Compound & Symmetry & Method & Incompressibility [GPa] & experiment \\
\hline
Ho$_{2}$Mg$_{3}$Ni$_{2}$ & Cmmm & r2SCAN & 56 & - \\
In$_{4}$BiP$_{3}$ & Amm2 & r2SCAN+rVV10 & 58 & - \\
zirconium(IV) nitride (Zr$_{3}$N$_{4}$) & Pnma & r2SCAN & 206 & Zr3N4 (I-43d): bulk modulus = 213 GPa (equation of state) \\
Y$_{2}$MoTe$_{3}$O$_{12}$ & Pnma & r2SCAN+rVV10 & 66 & - \\
FeCo$_{4}$Ga & C2/m & r2SCAN & 181 & - \\
Sm$_{6}$RuO$_{12}$ & R$\bar{3}$ & r2SCAN & 146 & - \\
Fe$_{6}$Ga$_{2}$Al & P$\bar{3}$m1 & r2SCAN & 145 & - \\
HgGa$_{4}$As$_{4}$Se & R3m & r2SCAN+rVV10 & 70 & - \\
ordered Cd$_{0.25}$Zn$_{0.75}$S & P$\bar{4}$3m & r2SCAN & 73 & - \\
SrZnAs$_{2}$O$_{7}$ & P2$_{1}$/c & r2SCAN & 62 & - \\
lithium chromium pyrophosphate (LiCrP$_{2}$O$_{7}$) & P2$_{1}$ & r2SCAN+U & 77 & - \\
ErNi5B2 & Immm & r2SCAN & 202 & - \\
Ti$_{4}$V$_{3}$ & R$\bar{3}$m & r2SCAN & 112 & - \\
Ag$_{3}$O & P$\bar{3}$1m & PBEsol & 124 & - \\
CaAlGeH & P6$_{3}$mc & r2SCAN & 57 & - \\
ordered MgTe$_{0.75}$S$_{0.25}$ & Pmm2 & r2SCAN & 41 & - \\
Sr$_{5}$Ti$_{2}$N$_{6}$ & C2/c & r2SCAN+rVV10 & 75 & - \\
Ca$_{2}$MnTiO$_{6}$ & P2$_{1}$/c & r2SCAN & 197 & - \\
BaCrTeO$_{6}$ & C2 & r2SCAN+U & 99 & - \\
In$_{5}$SnAs$_{3}$Te & P1 & r2SCAN+rVV10 & 50 & - \\
ScAlSi & P$\bar{6}$2m & r2SCAN & 102 & - \\
RhV$_{2}$S$_{4}$ & C2/m & r2SCAN & 95 & - \\
ZrNb$_{3}$In$_{2}$C$_{2}$ & P3m1 & r2SCAN & 160 & - \\
SrPdCuAl5 & P4mm & r2SCAN & 81 & - \\
Nb2NiSi2 & P4/mbm & r2SCAN & 203 & - \\
ordered SnTe$_{0.875}$Se$_{0.125}$ & R3m & r2SCAN & 31 & - \\
α-Al2O3 & R-3c & r2SCAN+rVV10 & 259 & bulk modulus = 250 GPa (ceramic, 293 K, 99.8% Al2O3, 0.2% MgO, 96% dense) \\
CuGaTeSe & Pmm2 & r2SCAN & 61 & - \\
ordered ZrIn$_{0.8}$Al$_{0.2}$ & P4/mmm & r2SCAN & 102 & - \\
Ta$_{2}$NbTe$_{6}$ & C2/m & r2SCAN+rVV10 & 40 & - \\
Ag2InAlSe4 & I-4 & r2SCAN+rVV10 & 57 & - \\
MnFeGa$_{2}$ & I4/mmm & r2SCAN & 121 & - \\